GaRe$_{5}$ [#65] by PBEsol => calculated density 19.08 g/cm³, average nearest-neighbor distance 2.672 angstrom, cell parameter a 3.943 angstrom, unit cell dimension b 11.18 angstrom, length of lattice vector c 3.952 angstrom, average distance from the Re site to the atoms in its nearest-neighbour shell 2.826 angstrom
PbTe [P63/mmc], -1.2% biaxial strain in the (11-20) plane by TM => strain energy 1.779 meV per atom, half-trace of the in-plane stress tensor (compression negative) -0.666 GPa
Ga$_{5}$P$_{4}$Bi [#160] by PBEsol => average volume per atom 22.1 Å³/atom
Sb$_{2}$S$_{2}$Te [#160] by LC-ωPBE => computed E$_{g}$ (direct) 4.568 eV
aluminium nitride (AlN) [#136], ε_[110] = +3%, uniaxial by MEAM (force field) => average volume per atom 11.0 Å³/atom [observed: unstrained AlN (P63mc): volume = 10.43 Å³/atom (diffraction)]
TiHf$_{3}$C$_{2}$N$_{2}$ [#99] by MACE-MPA-0 (machine-learned potential) => bulk elastic modulus 277 GPa
IrTi$_{4}$ [#87] by vdW-DF-cx => D(E) averaged from about 0.2 eV below to about 0.2 eV above E$_{F}$ 1.306 states/eV per atom
PtRh$_{2}$YB [#123] by AM05 (remark: without LO-TO splitting) => maximum zone-center phonon frequency (no LO-TO splitting) 603 cm⁻¹
Mg$_{6}$SSe$_{2}$Te$_{3}$ [#6], (100) biaxial strain, ε = +2.4% by r²SCAN => lowest zone-center optical phonon frequency (negative if imaginary) 42.16 cm⁻¹, average ε$_{∞}$ 4.634, direction-averaged n(0) 2.153
V$_{3}$Ta$_{2}$HfC$_{3}$ [#156] by r²SCAN => D(E) averaged from about 0.2 eV below to about 0.2 eV above E$_{F}$ 0.517 states/eV per atom
SnInAuPd$_{2}$ [#156] by optB88-vdW => E$_{f}$ -0.36 eV per atom
Cs$_{2}$H$_{2}$FCl$_{3}$ [#42], ε_[100] = +2.4%, uniaxial by r²SCAN => computed bandgap energy 5.40 eV